Simulation summary

Crystal  Symmetry  Case  Theory  Remark  Result  experiment
AlSc₆YN₈  C2/m  +1.6% strain along [001], no Poisson relaxation  DFT (PBE)  -  mean distance to the nearest neighbour 2.207 Å; shortest distance from Sc to its first shell of neighbours 2.202 Å; longest distance from Sc to its first shell of neighbours 2.357 Å  -
SnGeS₄  P2/m  applied [010]–[001] shear of +6.75%  PBE+D3(BJ)  -  mean distance to the nearest neighbour 2.432 Å; shortest distance from Sn to its first shell of neighbours 2.510 Å; longest distance from Sn to its first shell of neighbours 2.603 Å  -
NiCoAl₂  P4/mmm  -  rSCAN  -  net magnetic moment 0.2 μB per atom  -
MoWS₃Se  Cm  applied [001]–[010] shear of +4.5%  PBE0@PBE  -  calculated band gap 2.1 eV  -
SnSi₃C₄  P-43m  +1.6% uniaxial deformation along [111]  r2SCAN meta-GGA  -  mean electron effective mass 0.49 electron masses  -
SrCaTiZrO6  F-43m  -  r2SCAN meta-GGA  -  volume 13 Å³ per atom  -
CuCo₃  I4/mmm  (110) in-plane biaxial strain of +0.8%  DFT (PBEsol)  -  strain normal to the (110) plane -0.645 %  -
MoW₃  P2/m  +0.75% uniaxial deformation along [100]  SevenNet-l3i5 (machine-learned potential)  -  volume 16 Å³ per atom  -
CrAlP₂S₆  -  two-dimensional (2D) nanosheet  DFT (PBEsol)  -  density of states within about 0.2 eV of the Fermi level 0.335 states/eV per atom; spin polarisation near the Fermi level -38.52 %; largest spin moment on one atom 1.576 μB  -
MgZnSn2O6  R3  -  rigid-ion Morse (force field)  -  shear modulus (Hill average) 64.35 GPa; Young's modulus (Hill average) 168.8 GPa; elastic constant C11 288.3 GPa; elastic constant C12 115.1 GPa; elastic constant C13 81.46 GPa; elastic constant C33 228.0 GPa  -
CrSr₂GeO₆  Fm-3m  fixed Sr₂CrSnO₆ cell  DFT (PBEsol)  -  density of states within about 0.2 eV of the Fermi level 0.408 states/eV per atom; spin polarisation near the Fermi level 100 %; largest spin moment on one atom 1.995 μB  -
W₂Ta₃N₅  Amm2  -  DFT-LDA  -  volume 10 Å³ per atom  -
Au3Ag3Sn2  P-6m2  -  DFT (PBE)  -  formation energy -0.1 eV per atom  -
Ag₅FCl₄  I4/mmm  -  PET-MAD-S 1.6 (machine-learned potential)  -  formation energy -0.7 eV per atom  -
PdSeS  Pca2₁  (010)-plane biaxial strain: +3%, cell clamped out of plane  DFT-LDA  -  calculated band gap 0.0 eV  unstrained PdSeS (alloy, Pbca): band gap = 0.65 eV
PdTiSi₂  Pmn2₁  -  DFT (PBEsol)  -  lattice constant a 3.907 Å; lattice constant b 5.731 Å; lattice constant c 5.040 Å; density 6.194 g/cm³; mean distance to the nearest neighbour 2.529 Å  -
Ni₂NF  P-4m2  -  DFT (PBEsol)  doubtful  density of states within about 0.2 eV of the Fermi level 0.339 states/eV per atom  -
AlInYN₃  Imm2  external pressure of 16 GPa  r2SCAN meta-GGA  -  volume 11 Å³ per atom  -
NiZnSn2  P-3m1  -2% biaxial strain in the (0001) plane  DFT (PBEsol)  doubtful  energy relative to the unstrained cell 8.788 meV/atom  -
Fe₄KCsAs₄  Cmmm  -  RPBE  -  net magnetic moment 0.3 μB per atom  -
VZrHfN₃  P3m1  -  r2SCAN+SOC  doubtful  volume 11 Å³ per atom  -
Ba2LaNbO6  C2/m  -3.6% biaxial strain in the (001) plane  DFT (PBE)  -  volume 16 Å³ per atom  unstrained Ba2LaNbO6 (C2/m): volume = 15.61 Å³/atom (300 K, diffraction)
WSTe  P3m1  -  rVV10  -  formation energy -0.2 eV per atom  -
NiPd  R-3m  -  SevenNet-0 (machine-learned potential)  -  volume 13 Å³ per atom  -